First-principles data

| Crystal | Symmetry | System | Theory | Result | experimental value |
|---|---|---|---|---|---|
| ZrSi2 | Cmcm | -3% uniaxial strain along [100] | r²SCAN | unit-cell parameter a 3.578 angstrom; lattice parameter b 15.02 angstrom; unit-cell parameter c 3.691 angstrom; theoretical density 4.936 g cm⁻³; mean NN distance 2.553 angstrom; shortest Si nearest-neighbour distance 2.385 angstrom | ZrSi2 (Cmcm): a = 3.72, b = 14.76, c = 3.67 Å (diffraction, on the paper's own axes); unstrained ZrSi2 (orthorhombic, Cmcm): density = 4.88 g/cm³ (theoretical density) |
| ordered Rb$_{0.5}$K$_{0.5}$S$_{0.5}$Se$_{0.5}$ | P3m1, No. 156 | - | HSE | unit-cell parameter a 5.210 angstrom; unit-cell parameter c 6.034 angstrom; theoretical density 2.759 g cm⁻³; mean NN distance 2.813 angstrom; mean nearest-neighbour distance of S 2.276 angstrom | - |
| Ir$_5$Ta | Cmmm, No. 65 | +0.75% isotropic strain within the (001) plane | r²SCAN | unit-cell parameter a 3.912 angstrom; lattice parameter b 11.73 angstrom; unit-cell parameter c 3.867 angstrom; theoretical density 21.37 g cm⁻³; mean NN distance 2.719 angstrom; shortest Ta nearest-neighbour distance 2.726 angstrom | - |
| RbNaMg2As2 | P4mm | - | HSE | unit-cell parameter a 4.472 angstrom; unit-cell parameter c 8.152 angstrom; theoretical density 3.126 g cm⁻³; mean NN distance 2.925 angstrom; mean Mg–neighbor distance (4 nearest neighbors) 2.705 angstrom | - |
| ytterbium oxychloride | R$\bar{3}$m, No. 166 | pressure: 4 GPa | r2SCAN+D3(BJ) | unit-cell parameter a 3.673 angstrom; unit-cell parameter c 26.23 angstrom; theoretical density 7.297 g cm⁻³; mean NN distance 2.369 angstrom; shortest Cl nearest-neighbour distance 2.712 angstrom; distance from chlorine to the furthest atom in its first coordination sphere 2.712 angstrom | YbOCl (R-3m) at ambient pressure: a = 3.723, c = 27.78 Å (powder X-ray diffraction) |
| InGaSeTe | P3m1 | -1.5% biaxial strain in the (0001) plane | r2SCAN+D3(BJ) | unit-cell parameter a 3.979 angstrom; unit-cell parameter c 17.16 angstrom; theoretical density 5.518 g cm⁻³; mean NN distance 2.616 angstrom; shortest Se nearest-neighbour distance 2.535 angstrom; distance from selenium to the furthest atom in its first coordination sphere 2.635 angstrom | - |
| Si4C3Ge | P-43m | at 3 GPa | r²SCAN | unit-cell parameter a 4.633 angstrom; theoretical density 3.691 g cm⁻³; mean NN distance 1.983 angstrom; shortest Ge nearest-neighbour distance 2.185 angstrom; distance from germanium to the furthest atom in its first coordination sphere 2.185 angstrom; volume change -1.746 % | - |
| S$_2$Sc$_3$Se$_2$ | C2/m, No. 12 | - | r²SCAN | unit-cell parameter a 12.35 angstrom; lattice parameter b 3.723 angstrom; unit-cell parameter c 6.575 angstrom; theoretical density 3.977 g cm⁻³; mean NN distance 2.631 angstrom; ∠(a, c) of the conventional cell 99.47 ° | - |